First-principles data

We ran r²SCAN on CSi5 [P-3m1] and found that its computed band gap is 0.00 eV.
We ran vdW-DF-cx on BaLa2Co intermetallic [R-3m] and found that its density of states within about 0.2 eV of the Fermi level is 0.916 states/eV per atom and its mean Fermi velocity is 3.187 10⁵ m/s.
When Cr2B (I4/mcm) at ambient pressure is measured, the volume is 9.67 Å³/atom (diffraction). We ran PET-OMat-S (machine-learned potential) on Cr2B [I4/mcm] (at 4.5 GPa) and found that its volume is 9.3 Å³ per atom.
We ran GGA-PBEsol on CsCuF6 [R-3] (+1% biaxial strain in the (10-10) plane) and found that its energy relative to the unstrained cell is -0.219 meV/atom and its mean in-plane stress, positive in tension is 0.307 GPa.
When the barium aluminum titanium oxide BaAl2TiO6 [R-3] is calculated with MACE-MPA-0+D3(BJ) (machine-learned potential), the formation energy is -3.17 eV per atom.
We ran PET-OMat-S (machine-learned potential) on ScAgHfSe4 [Imma] and found that its formation energy is -1.20 eV per atom.
We ran GGA-PBEsol on the calcium mercury selenide Ca4HgSe5 [R-3m] and found that its mean electron effective mass is 0.63 electron masses.
When the plutonium chloride PuCl3 [P63/mmc] is calculated with r²SCAN (remark: doubtful), the lowest optical phonon at the zone centre (negative if imaginary) is 32.33 cm⁻¹.
We ran PBEsol+SOC on the niobium chromium aluminum carbide Nb3CrAl2C2 [P3m1] and found that its density of states within about 0.2 eV of the Fermi level is 0.439 states/eV per atom.
We ran LDA on CuBC4N4 [P-43m] (+2% biaxial strain in the (110) plane) and found that its computed smallest direct gap is 3.320 eV.
We ran r²SCAN on NiFe2Se4 [C2/m] (-2.25% biaxial strain in the (001) plane) and found that its net magnetic moment is 0.63 μB per atom.
We ran GGA-PBEsol on ordered Ga0.5Al1.5BN3 [P3m1] (10 GPa) and found that its hole mass (harmonic mean over directions) is 0.858 m_e.
We ran r²SCAN on ordered In0.6Al0.4P0.8As0.2 [Imm2] and found that its computed band gap is 1.64 eV.
When the cobalt telluride CoTe [I4/m] is calculated with PBEsol+DMFT, the computed band gap is 0.00 eV.
We ran r2SCAN+rVV10 on NbWMoSe6 [P3m1] and found that its density is 7.417 g/cm³, its mean distance to the nearest neighbour is 2.552 Å, its lattice constant a is 3.359 Å, its lattice constant c is 19.40 Å and its mean distance from the Se site to its 3 nearest neighbours is 2.553 Å.
We ran SevenNet-0 (machine-learned potential) on the ytterbium ruthenium sulfide YbRuS3 [Pnma] (remark: doubtful: it relaxed to a cell whose proportions differ from the given one's by over 8%) and found that its bulk modulus is 106 GPa.